Simulation summary

Within PET-MAD-S 1.6 (machine-learned potential), AuC$_2$Cs in P4$_2$/mmc, no. 131 (remark: without LO-TO splitting) is found to have a top optical phonon of 1997 cm-1. Experiment gives AuC2Cs (P4/mmm) a highest zone-centre phonon of 1993 cm⁻¹ (powder, Raman).
AlReSn in I4mm, no. 107 was studied in GGA-PBEsol (remark: without LO-TO splitting), where its top optical phonon equals 357 cm-1.
Within SevenNet-0 (machine-learned potential), Ag$_2$S$_2$Sr in I4/mmm, no. 139 (remark: without LO-TO splitting) is found to have a top optical phonon of 257 cm-1.
Au$_2$IrRu in I$\bar{4}$m2, no. 119 was studied in HSE (remark: without LO-TO splitting), where its top optical phonon equals 197 cm-1.
Within GGA-PBEsol, In$_3$O$_6$Sc in R$\bar{3}$, no. 148 (remark: without LO-TO splitting) is found to have a top optical phonon of 655 cm-1.
BaPdTe in F$\bar{4}$3m, no. 216 (in the unit cell of CaPdTe) was studied in PET-OMat-S (machine-learned potential) (remark: without LO-TO splitting), where its top optical phonon equals 170 cm-1.
Within GGA-PBEsol, β-Cu$_2$HgI$_4$ in I$\bar{4}$2m, no. 121 (+3% [001] uniaxial strain, lateral dimensions fixed) (remark: without LO-TO splitting) is found to have a top optical phonon of 147 cm-1.
PbSeSn$_3$Te$_3$ in Amm2, no. 38 was studied in PET-OMAD-S (machine-learned potential) (remark: without LO-TO splitting), where its top optical phonon equals 129 cm-1.
GaNiTa in F$\bar{4}$3m, no. 216 was studied in PET-OMat-S (machine-learned potential) (remark: without LO-TO splitting), where its top optical phonon equals 265 cm-1.
Within MACE-MPA-0 (machine-learned potential), AlFeMnMo in P4mm, no. 99 (ε$_{biax}$ = +1.2% in the (100) plane) (remark: without LO-TO splitting) is found to have a top optical phonon of 287 cm-1.
Ag$_2$BaS$_2$SeSr in Cm, no. 8 (at 2 gigapascals) was studied in GGA-PBEsol (remark: without LO-TO splitting), where its top optical phonon equals 278 cm-1.
Within GGA-PBEsol, Br$_5$Cs$_2$IZr in I4mm, no. 107 (+1.6% biaxial (100) strain at constant perpendicular cell length) (remark: without LO-TO splitting) is found to have a top optical phonon of 225 cm-1.